Computed values

| Crystal | Symmetry | Functional | Volume [Å³/atom] | expt. |
|---|---|---|---|---|
| Rb$_{2}$Ti$_{4}$H$_{3}$F$_{21}$ | P$\bar{1}$, No. 2 | DFT-r2SCAN | 14.9 | - |
| EuNi$_{2}$B$_{2}$C | I4/mmm, No. 139 | DFT-r2SCAN | 11.1 | - |
| VW$_{2}$Pt$_{8}$ | C2/m, No. 12 | DFT-r2SCAN | 15.1 | - |
| Ca6In5Ge | Cmmm | DFT-r2SCAN | 27.4 | - |
| NaMg2AlF8 | Cmmm | DFT-r2SCAN | 11.0 | - |
| LiV$_{2}$Br$_{6}$ | P$\bar{3}$1m, No. 162 | r2SCAN+U+rVV10 | 24.8 | - |
| K2CuUCl8 | P2/m | r2SCAN+U | 32.5 | - |
| Rb4LiPu3O12 | Fmm2 | DFT-r2SCAN | 15.9 | - |
| FeGe$_{3}$ | P$\bar{1}$, No. 2 | DFT-r2SCAN | 15.8 | - |
| Rb$_{3}$Na$_{4}$Au$_{4}$ | Immm, No. 71 | DFT-r2SCAN | 31.4 | - |
| GdPd$_{2}$Al$_{3}$ | P6/mmm, No. 191 | DFT-r2SCAN | 17.6 | volume = 17.60 Å³/atom (diffraction) |
| Ta$_{2}$IrB$_{2}$ | P4/mbm, No. 127 | DFT-r2SCAN | 11.9 | - |
| CoNi$_{4}$Ru | C2/m, No. 12 | DFT-r2SCAN | 11.2 | - |
| TaVCo2 | P4/mmm | DFT-r2SCAN | 13.3 | - |
| CaLaMgTaO$_{6}$ | Pc, No. 7 | DFT-r2SCAN | 12.3 | - |
| MgPd$_{2}$Ga$_{5}$ | Immm, No. 71 | DFT-r2SCAN | 16.9 | - |